Simulation summary

Task: estimate the HSE06@PBE result for Mo2S3Se (P3m1) (-0.5% uniaxial strain along [11-20]).
Answer: calculated Eg^dir 1.978 eV

Q: What does SCAN give for α-quartz silica (remark: doubtful: it includes the strain energy of another functional's geometry)?
A: The relative energy E_rel (reference: C2221 structure) is -8.18 meV atom⁻¹.

Q: What does DFT (PBE) give for Ag6InSn (P4/mmm, #123) (biaxial ε∥ = +1.5%, (001) plane)?
A: The lattice parameter a is 4.355 Å, the lattice parameter c is 8.146 Å, the density ρ is 9.468 g/cm^3, the average nearest-neighbor distance ⟨dNN⟩ is 2.976 Å, the distance from indium to the closest atom in its first coordination shell is 2.972 Å and the maximum distance from In to its first-shell neighbors is 3.079 Å.

Task: estimate the MS2 result for Mn2CO (P-6m2).
Answer: magnetic moment 1.55 μ_B/atom

Task: estimate the DFT (PBEsol) result for Cd2SiMoO7 (Cm) (-3% uniaxial strain along [010], other dimensions held).
Answer: uniaxial stress (+ tensile, − compressive) -3.243 GPa

Task: estimate the MACE-MPA-0 (machine-learned potential) result for ordered HgSe0.8Te0.2 (I-4m2, #119).
Answer: volume per atom 32.3 Å^3/atom

Task: estimate the PET-OMat-S+D3(BJ) (machine-learned potential) result for hexagonal CsMgCl3 (P63/mmc).
Answer: volume per atom 28.1 Å^3/atom

Q: What does DFT (PBE) give for orthorhombic tungsten phosphide (at a pressure of 12 GPa)?
A: The lattice parameter a is 5.648 Å, the b-axis lattice constant is 3.193 Å, the lattice parameter c is 6.205 Å, the density ρ is 12.75 g/cm^3, the average nearest-neighbor distance ⟨dNN⟩ is 2.448 Å and the distance from tungsten to the closest atom in its first coordination shell is 2.448 Å.
Experiment gives WP (MnP-type orthorhombic, Pnma) a = 5.722, b = 3.243, c = 6.211 Å (300 K, Pnma setting, powder X-ray diffraction, on the paper's own axes). Experiment gives WP (MnP-type, Pnma) at ambient pressure a density of 12.3 g/cm³.

Q: What does r²SCAN+D3(BJ) give for arsenic triiodide (R-3, #148) (at a pressure of 0.5 GPa)?
A: The volume per atom is 36.5 Å^3/atom.
As measured, AsI3 (R-3) at ambient pressure has a volume of 40.19 Å³/atom (diffraction).

Task: estimate the revPBE result for cubic lanthanum aluminate (+2% (001) biaxial strain, out-of-plane dimension fixed).
Answer: calculated Eg^dir 3.507 eV
In experiments on unstrained LaAlO3 (R-3c), the band gap is 5.6 eV (single crystal, optical measurement).

Task: estimate the DFT (PBEsol) result for TaWN2 (P-6m2, #187) (biaxial ε∥ = -0.75%, (10-10) plane).
Answer: volume per atom 10.3 Å^3/atom

Task: estimate the GW (G0W0@PBE) result for NbCoPb (F-43m, #216) (biaxial ε∥ = +4.5%, (110) plane).
Answer: calculated bandgap 0.65 eV

Task: estimate the DFT (PBEsol) result for HfZr2TaSi4 (Pmmm, #47) (at a pressure of 3 GPa).
Answer: lattice parameter a 3.765 Å, b-axis lattice constant 4.618 Å, lattice parameter c 7.582 Å, density ρ 8.242 g/cm^3, average nearest-neighbor distance ⟨dNN⟩ 2.656 Å and distance from zirconium to the closest atom in its first coordination shell 2.697 Å

Q: What does GFN1-xTB (tight binding) give for GeSi2 (C2/m, #12) (uniaxially strained by +3% along [100]) (remark: doubtful: the gap is so narrow that the bands may be crossed or inverted)?
A: The calculated Eg^dir is 0.032 eV.

Task: estimate the DFT-LDA result for wurtzite aluminum phosphide (biaxial ε∥ = -2.4%, (11-20) plane).
Answer: calculated Eg^dir 2.083 eV
As measured, unstrained AlP (F-43m) has a smallest direct gap of 3.6 eV (298 K).

Q: What does r2SCAN meta-GGA give for cubic sodium thiophosphate (uniaxially strained by +1.5% along [111])?
A: The calculated Eg^dir is 2.546 eV.
Experiment gives unstrained Na3PS4 (P-421c) a band gap of 4.05 eV (powder, UV-vis diffuse reflectance).

Task: estimate the DFT (PBE) result for ScNi2In2 (P4/nmm, #129).
Answer: volume per atom 19.0 Å^3/atom

Q: What does SCAN give for Pd2Ge (Pnma, #62) (remark: doubtful: it includes the strain energy of another functional's geometry)?
A: The E_f is -0.57 eV/atom.

Task: estimate the DFT (PBE) result for ScNaInHg (P4/nmm).
Answer: volume per atom 23.2 Å^3/atom

Task: estimate the PET-MAD-S 1.6 (machine-learned potential) result for tetragonal lead titanate (P4mm, #99) (+1.6% (110) biaxial strain, out-of-plane dimension fixed).
Answer: E_strain 4.085 meV atom⁻¹ and average in-plane stress (tensile positive) 3.014 GPa

Q: What does PBE+D3(BJ) give for ordered In0.75Ga0.25S (P3m1, #156)?
A: The hole conductivity effective mass (directional harmonic mean) is 0.301 m₀.

Task: estimate the r²SCAN+D3(BJ) result for lithium hydroxide (P4/nmm, #129) (uniaxially strained by -1.6% along [110]).
Answer: lowest zone-center optical phonon frequency (negative if imaginary) 290.8 cm^-1, direction-averaged optical dielectric constant 2.249 and directionally averaged long-wavelength refractive index 1.500
When unstrained LiOH (tetragonal, P4/nmm) is measured, the refractive index is 1.46 (at 589 nm, single value for anisotropic crystal).

Task: estimate the WC result for CdZn5O6 (P3m1, #156) (at a pressure of 12 GPa).
Answer: volume per atom 11.6 Å^3/atom

Task: estimate the revPBE result for RuCoNiSi6 (Imm2, #44).
Answer: density of states within about 0.2 eV of the Fermi energy 0.328 states/eV per atom

Q: What does r2SCAN meta-GGA give for magnesium hydride (Pa-3, #205)?
A: The volume per atom is 9.1 Å^3/atom.
Measurements on MgH2 (P42/mnm) find a volume of 10.27 Å³/atom (diffraction).

Q: What does DFT (PBEsol) give for Rh3Cu4Al5 (Cmm2, #35)?
A: The volume per atom is 13.5 Å^3/atom.

Task: estimate the GLLB-SC result for Li2SrGeS4 (I-42m, #121) (biaxial ε∥ = -1.6%, (001) plane).
Answer: conduction-band effective mass 0.45 m₀

Task: estimate the DFT-LDA result for CoCuIn2 (P4/mmm, #123) (remark: not the ground state).
Answer: E_f 0.09 eV/atom

Task: estimate the PBE+D3(BJ) result for molybdenum tribromide (P63/mcm, #193) (biaxial ε∥ = +0.8%, (10-10) plane) (remark: doubtful: the k-mesh, or the interpolation on it, may be too coarse).
Answer: magnetic moment 0.54 μ_B/atom

Q: What does PET-OMat-S (machine-learned potential) give for MgBi2TiO6 (R3) (+1.6% biaxial strain in the (0001) plane, other dimensions held)?
A: The E_strain is 5.938 meV atom⁻¹ and the average in-plane stress (tensile positive) is 4.403 GPa.

Task: estimate the DFT (PBEsol) result for rock salt lead telluride (Fm-3m, #225) (remark: doubtful).
Answer: direction-averaged optical dielectric constant 31.37 and directionally averaged long-wavelength refractive index 5.601
In experiments on it, the electronic permittivity is 32.8 (low temperature) and the refractive index is 5.8.

Q: What does DFT (PBE) give for BaSrMgReO6 (F-43m, #216) (uniaxially strained by -0.75% along [001])?
A: The density of states within about 0.2 eV of the Fermi energy is 0.391 states/eV per atom, the spin polarisation in the vicinity of the Fermi level is 77.48 %, the max. atomic spin moment ms is 0.724 μ_B, the E_strain is 0.416 meV atom⁻¹ and the uniaxial stress (+ tensile, − compressive) is -1.232 GPa.